Calculated properties

crystal & symmetry & case & method & remark & volume per atom [Å³ per atom] & measured \\
\hline
U$_{2}$O$_{2}$Cl$_{5}$ & No. 65 & - & DFT-r2SCAN & - & 26.8 & - \\
Sc4CSeS2 & P-1 & -2.4% biaxial strain in the (001) plane & DFT-HSE06 & - & 16.4 & - \\
C54 RuAl$_{2}$ & - & +1% biaxial strain in the (001) plane & DFT-PBEsol & - & 13.9 & - \\
Ti$_{2}$Ta$_{2}$Se$_{7}$Te & No. 6 & -2% biaxial strain in the (001) plane & r²SCAN+D3(BJ) & - & 22.0 & - \\
Fe$_{2}$AlGe & No. 42 & spins alternating (001) planes & DFT-PBEsol & - & 11.4 & - \\
Ti2ScN & R3m & - & optPBE-vdW & - & 15.2 & - \\
TiW$_{4}$ & No. 87 & - & EAM (force field) & - & 16.2 & - \\
WSi$_{8}$ & No. 139 & - & DFT-PBEsol & - & 13.8 & - \\
UCoGa$_{5}$ & No. 123 & +2% uniaxial strain along [001] & DFT-r2SCAN & - & 16.9 & unstrained UCoGa5 (P4/mmm): volume = 17.24 Å³/atom (diffraction) \\
Pt$_{4}$NiAg & No. 123 & spins alternating (100) planes & DFT-PBEsol & - & 14.5 & - \\
MgSO & No. 44 & - & DFT-HSE06 & - & 14.6 & - \\
CoRuAg16 & C2/m & - & MACE-MPA-0 (machine-learned potential) & - & 17.4 & - \\
C$_{10}$H$_{8}$N$_{2}$ & No. 14 & - & r²SCAN+rVV10 & - & 10.1 & volume = 10.67 Å³/atom (100 K, diffraction) \\
CsCuF$_{6}$ & No. 148 & +0.5% biaxial strain in the (10-10) plane & PET-OMAD-S (machine-learned potential) & - & 16.7 & - \\
ZnAl$_{2}$SnN$_{4}$ & No. 6 & +2% biaxial strain in the (001) plane & DFT-r2SCAN & - & 12.2 & - \\
SrRu$_{2}$O$_{6}$ & No. 193 & - & DFT-PBEsol & - & 13.5 & - \\
K$_{2}$AlF$_{6}$ & No. 164 & at 5 GPa & WC & - & 12.3 & - \\
CrMn$_{2}$Pd & No. 225 & - & DFT-PBEsol & doubtful & 13.1 & - \\
C$_{3}$BrN & No. 11 & at 3 GPa & r²SCAN+D3(BJ) & - & 15.5 & - \\
Ti$_{3}$Pd$_{2}$PtGe$_{2}$Si & No. 38 & - & SevenNet-l3i5 (machine-learned potential) & - & 15.5 & - \\
HfZn$_{3}$Ga$_{3}$ & No. 166 & -0.5% biaxial strain in the (0001) plane & DFT-PBEsol & - & 17.3 & - \\
L10 TiAl & - & -0.5% uniaxial strain along [001] & DFT (LDA) & - & 15.3 & - \\
C$_{10}$H$_{4}$N$_{2}$S$_{2}$ & No. 14 & +2% biaxial strain in the (010) plane & r²SCAN+rVV10 & - & 12.3 & unstrained C10H4N2S2 (P21/c): volume = 12.86 Å³/atom (293 K, diffraction) \\
W$_{2}$MoReSe$_{8}$ & No. 44 & +1% biaxial strain in the (010) plane & GFN1-xTB (tight binding) & doubtful: it relaxed to a cell whose proportions differ from the given one's by over 8% & 19.3 & - \\
Ti6Zn2C & Fm-3m & - & DFT-PBEsol & - & 14.7 & - \\
HfMnCoRh & No. 216 & +0.5% uniaxial strain along [001] & DFT-PBEsol & - & 14.4 & - \\
PbHgZnTe3 & I4mm & at 1 GPa & SevenNet-0 (machine-learned potential) & - & 29.1 & - \\
C6H2F4O2 & P21/c & at 0.5 GPa & rVV10 & - & 10.1 & - \\
MnRh$_{2}$Cd$_{4}$ & No. 123 & - & SevenNet-l3i5 (machine-learned potential) & - & 19.1 & - \\
CdCrF$_{6}$ & No. 148 & - & DFT-PBEsol & - & 13.6 & volume = 13.42 Å³/atom (diffraction) \\
C$_{8}$H$_{20}$Cu$_{2}$I$_{2}$N$_{4}$S$_{4}$ & No. 2 & +1.5% biaxial strain in the (010) plane & PET-OMAD-S+D3(BJ) (machine-learned potential) & - & 11.3 & unstrained C8H20Cu2I2N4S4 (P-1): volume = 12.75 Å³/atom (296 K, diffraction) \\
Sc2LiAgTe4 & Ima2 & - & DFT-r2SCAN & - & 26.9 & - \\